DFT results

When Ga1 Se1 (No. 12) is calculated with LDA (remark: doubtful: it relaxed to a cell whose proportions differ from the given one's by over 8%; without LO-TO splitting), the highest Γ-point phonon frequency is 302 cm^-1. In experiments on Ga1 Se1 (hexagonal layered, epsilon or beta polytype, P-6m2), the highest zone-centre phonon is 308.5 cm⁻¹ (single crystal, Raman scattering).
We ran LDA on calcite-type NaNO$_3$ (at 4 GPa) (remark: without LO-TO splitting) and found that its highest Γ-point phonon frequency is 1462 cm^-1. Experimentally, NaNO3 (R-3c) has a highest zone-centre phonon of 1384 cm⁻¹ (powder, film, micro-Raman).
When N2 V1 Zr1 (No. 156) (on the lattice of NbVN2) is calculated with PBE (remark: without LO-TO splitting), the highest Γ-point phonon frequency is 619 cm^-1.
We ran EAM (force field) on Co6 Ni1 Pd1 (No. 6) (remark: without LO-TO splitting) and found that its highest Γ-point phonon frequency is 307 cm^-1.
When Al1 Bi1 Ga1 Sb1 (No. 156) is calculated with PW91 (remark: without LO-TO splitting), the highest Γ-point phonon frequency is 302 cm^-1.
We ran SevenNet-l3i5 (machine-learned potential) on Ca1 Hf2 O6 Sr1 (No. 123) (remark: without LO-TO splitting) and found that its highest Γ-point phonon frequency is 827 cm^-1.
We ran PBEsol on alpha-cristobalite SiO$_2$ (No. 92) (+2% biaxial strain in the (100) plane, other dimensions held) (remark: without LO-TO splitting) and found that its highest Γ-point phonon frequency is 1203 cm^-1. Experimentally, unstrained SiO2 (P41212) has a highest zone-centre phonon of 1196 cm⁻¹ (powder, infrared spectroscopy).
We ran MACE-MPA-0 (machine-learned potential) on Ag2 Hg1 O4 Ti1 (No. 164) (remark: without LO-TO splitting) and found that its highest Γ-point phonon frequency is 530 cm^-1.
We ran PBEsol on Ge1 Si3 (No. 12) (at 1 GPa) (remark: without LO-TO splitting) and found that its highest Γ-point phonon frequency is 506 cm^-1. Experimentally, Si0.75Ge0.25 (diamond-type random alloy, Fd-3m) has a highest zone-centre phonon of 502 cm⁻¹ (film, 300 K, Raman scattering).
We ran PBE on Al3 W1 (No. 139) (remark: without LO-TO splitting) and found that its highest Γ-point phonon frequency is 365 cm^-1.
We ran LDA+SOC on zinc-blende SnC (remark: without LO-TO splitting) and found that its highest Γ-point phonon frequency is 566 cm^-1.
We ran PBEsol on Be2 Cd4 Se1 Te5 (No. 25) (remark: without LO-TO splitting) and found that its highest Γ-point phonon frequency is 445 cm^-1.
When Mg2ZrTiS6 (R3) (-2% uniaxial strain along [11-20]) is calculated with PBE (remark: without LO-TO splitting), the highest Γ-point phonon frequency is 350 cm^-1.
We ran PBE on a sheet of SnSeTe (on the lattice of MoSeTe) (remark: without LO-TO splitting) and found that its highest Γ-point phonon frequency is 179 cm^-1.
We ran PET-OMat-S (machine-learned potential) on Al2 Co1 Cu2 (No. 160) (remark: without LO-TO splitting) and found that its highest Γ-point phonon frequency is 362 cm^-1.
When Hg2 S1 Se1 (No. 166) is calculated with PBE (remark: without LO-TO splitting), the highest Γ-point phonon frequency is 169 cm^-1.
We ran r2SCAN on In1 N2 Sc1 (No. 123) (remark: without LO-TO splitting) and found that its highest Γ-point phonon frequency is 528 cm^-1.
We ran SevenNet-0+D3(BJ) (machine-learned potential) on Hg4 Se1 Te3 (No. 215) (-3.6% uniaxial strain along [111]) (remark: without LO-TO splitting) and found that its highest Γ-point phonon frequency is 163 cm^-1.
We ran MACE-MPA-0 (machine-learned potential) on C1 Si4 Sn3 (No. 6) (remark: without LO-TO splitting) and found that its highest Γ-point phonon frequency is 558 cm^-1.
When C1 Si1 (No. 187) (+2% uniaxial strain along [1-100]) is calculated with LDA (remark: without LO-TO splitting), the highest Γ-point phonon frequency is 999 cm^-1. In experiments on unstrained C1 Si1 (3-layer polytype, F-43m), the highest zone-centre phonon is 795 cm⁻¹ (Raman).
We ran PBEsol on fluorite-type Al$_2$Cu (-3% biaxial strain in the (001) plane) (remark: without LO-TO splitting) and found that its highest Γ-point phonon frequency is 330 cm^-1.
When a two-dimensional structure of Mo1 S2 is calculated with r2SCAN (remark: without LO-TO splitting), the highest Γ-point phonon frequency is 468 cm^-1.
When In3GaSe3S (P3m1) (+1.6% biaxial strain in the (0001) plane) is calculated with PBE+D3(BJ) (remark: without LO-TO splitting), the highest Γ-point phonon frequency is 267 cm^-1.
When Ge2 O8 Pb1 W1 (No. 35) is calculated with MACE-MPA-0 (machine-learned potential) (remark: without LO-TO splitting), the highest Γ-point phonon frequency is 634 cm^-1.